First-principles data

When orthorhombic BiSb3Te6 [Pmc2_1] is calculated with r2SCAN+rVV10, the energy of formation is -0.13 eV per atom.
We ran r2SCAN on spinel MnSc2Se4 and found that its net moment is 0.00 μB per atom. Experimentally, MnSc2Se4 (Fd-3m) has a saturation moment per atom of 0.6786 μB (single crystal, in a saturating field, 0.5 K, pulsed-field magnetization to 23 T).